How well do first-principles methods describe C10H4F2O2S (Pnma)?

Volume. Calculations give 11.33 Å³/atom with optPBE-vdW, 11.39 Å³/atom with HSE06+D3, 11.09 Å³/atom with r2SCAN+D3(BJ), 10.89 Å³/atom with r2SCAN+rVV10, 11.03 Å³/atom with rVV10 and 10.78 Å³/atom with PET-OMAD-S+D3(BJ) (machine-learned potential). In the lab it is 11.22 Å³/atom (120 K, diffraction).